Computed values

Within r²SCAN+rVV10, PtNi3Al4 in Pm, monoclinic (remark: doubtful: it includes the strain energy of another functional's geometry) is found to have an E_form of -0.68 eV/atom. Within PBEsol, Mg2Hg3Te5 in Imm2, orthorhombic is found to have an electron effective mass m* of 0.04 m_e. Within MACE-MPA-0 (machine-learned potential), Ru6GeSi2 in P-62m, hexagonal is found to have a volume per atom of 13.9 Å3/atom. Li4CaSe2I2 in P4/mmm, tetragonal was studied in HSE06@PBE, where its calculated lowest direct band-gap energy E_dir equals 3.601 eV. Within PBE0, 27R-silicon carbide in R3m, rhombohedral is found to have a calculated lowest direct band-gap energy E_dir of 4.958 eV. Experiment gives SiC (cubic, F-43m) a smallest direct gap of 6.0 eV (300 K). Within PBEsol, In2GaScN4 in I-4, tetragonal (+0.8% (100) biaxial strain) is found to have a calculated energy band gap of 1.50 eV. CeIr5 in P6/mmm, hexagonal was studied in r2SCAN (remark: without LO-TO splitting), where its highest optical phonon frequency at Γ equals 218 cm-1. Within rev-vdW-DF2, iron selenide in Cmme, orthorhombic (+1.5% (001) biaxial strain, out-of-plane dimension fixed) is found to have a DOS within ~0.4 eV of EF of 0.650 states/eV per atom, a max. atomic spin moment ms of 1.472 μB, a strain energy of 2.828 meV/atom and a mean in-plane stress σ∥ (positive = tensile) of 1.669 GPa. Sr3MnGe5O14 in P321, trigonal was studied in PBE+U, where its unit-cell parameter a equals 8.385 Å and its lattice constant c equals 5.292 Å. TiSiO4 in F-43m was studied in GW (G₀W₀@PBE), where its calculated energy band gap equals 7.03 eV. Sr2NbSnO6 in P4/mmm was studied in optB88-vdW, where its DOS within ~0.2 eV of EF equals 0.249 states/eV per atom. Within r2SCAN, MoAsF in R3m (+0.75% uniaxial strain along [1-100]) (remark: doubtful) is found to have a hole eff. mass (directional harmonic avg.) of 1.546 m_e. GeSi3C in Cm, monoclinic was studied in r2SCAN, where its DOS within ~0.2 eV of EF equals 0.034 states/eV per atom. Within PBEsol, Rb3CrBr6 in I4/mmm is found to have a max. atomic spin moment ms of 2.739 μB. Within vdW-DF2, InF3 in Pm-3m is found to have a volume per atom of 19.3 Å3/atom. In experiments on InF3 (R-3c), the volume is 15.19 Å³/atom (diffraction). Within MACE-MPA-0+D3(BJ) (machine-learned potential), Zr2HfSiO8 in I-4, tetragonal (remark: without LO-TO splitting) is found to have a highest optical phonon frequency at Γ of 783 cm-1.